Calculated properties

Task: estimate the DSH result for SiCl2F3I (Cmce, no. 64).
Answer: calculated VBM–CBM gap 5.54 eV

Q: What does RS-DDH give for TlAlF6 (R-3, no. 148)?
A: The calculated VBM–CBM gap is 7.43 eV.

Q: What does OFR2 give for La3Pd4Cu4 (Immm)?
A: The calculated VBM–CBM gap is 0.00 eV.

In the lab, Ni3Se4 (C2/m) shows a band gap of 0 eV (metallic, no gap).
Q: What does PBEsol give for monoclinic trinickel tetraselenide?
A: The calculated VBM–CBM gap is 0.00 eV.

Task: estimate the PBEsol result for NaBe4As3 (P4/mmm, no. 123) (remark: doubtful: the gap is so narrow that the bands may be crossed or inverted).
Answer: calculated VBM–CBM gap 0.08 eV

Task: estimate the HSE06 result for Ag3SbTe4 (C2/m, no. 12).
Answer: calculated VBM–CBM gap 0.00 eV

Task: estimate the LDA result for Pb2CoNbO6 (Fm-3m, no. 225) (remark: doubtful: the cells may be in different spin or electronic states, so their differences needn't come from the stated change).
Answer: calculated VBM–CBM gap 0.57 eV

Task: estimate the evGW0@r2SCAN result for PdTeBr (C2/m).
Answer: calculated VBM–CBM gap 1.13 eV

Q: What does PBEsol give for Zn4InAlO7 (P63/mmc) (-2.4% uniaxial strain along [1-100])?
A: The calculated VBM–CBM gap is 1.20 eV.

Q: What does HSE06 give for eta-AuSn4 (Ccce, no. 68) (orthorhombic Ccce starting geometry)?
A: The calculated VBM–CBM gap is 0.00 eV.

Task: estimate the HSE06 result for MgCdZn2S4 (I-42m, no. 121) (+2.25% biaxial strain in (001), no Poisson relaxation).
Answer: calculated VBM–CBM gap 3.00 eV

Task: estimate the HSE06 result for VPt2Se5Te (P3m1, no. 156).
Answer: calculated VBM–CBM gap 0.00 eV

In the lab, unstrained PtCu3 (disordered fcc (A1), Fm-3m) shows a band gap of 0 eV (metallic, no gap).
Task: estimate the LDA+SOC result for PtCu3 (Pmm2) (-2% uniaxial strain along [010]).
Answer: calculated VBM–CBM gap 0.00 eV

Q: What does HISS give for yttrium monocarbide (Cmcm, no. 63)?
A: The calculated VBM–CBM gap is 0.00 eV.

Task: estimate the DD-PBE0 result for ordered KBr0.8I0.2 (C2/m, no. 12) (lattice parameters set to Tl5Br4I values).
Answer: calculated VBM–CBM gap 6.55 eV

Task: estimate the HSE06 result for Pd3Cu2In2 (R-3m) (+1% biaxial strain in the (0001) plane).
Answer: calculated VBM–CBM gap 0.00 eV

Task: estimate the r2SCAN result for Mg4IrPtAl2 (P-6m2, no. 187) (under biaxial strain of +1% in the (0001) plane).
Answer: calculated VBM–CBM gap 0.00 eV

Task: estimate the v2-sregTM result for TiW2Mo3Co7 (R3m, no. 160).
Answer: calculated VBM–CBM gap 0.00 eV

Task: estimate the PBEsol result for CoMn (P3m1, no. 156) (under biaxial strain of -2.4% in the (10-10) plane).
Answer: calculated VBM–CBM gap 0.00 eV

Task: estimate the PBEsol result for CdHgGe2P3As (P1, no. 1) (lattice parameters set to ZnHgGe2P3As values).
Answer: calculated VBM–CBM gap 0.53 eV

Q: What does HSE06 give for Na4UO5 (I4/m, no. 87) (ε_[001] = +1.5%, uniaxial)?
A: The calculated VBM–CBM gap is 4.12 eV.

Task: estimate the HSE06 result for PtCu5 (P4/mmm, no. 123).
Answer: calculated VBM–CBM gap 0.00 eV

Task: estimate the HSE06 result for Al2Ti2O7 (C2/c) (+2.25% uniaxial strain along [001], other dimensions held).
Answer: calculated VBM–CBM gap 5.20 eV

Q: What does r2SCAN give for WTiCrC3 (P-6m2, no. 187) (ordered P-6m2 structure with 0% unlike-atom pairs)?
A: The calculated VBM–CBM gap is 0.00 eV.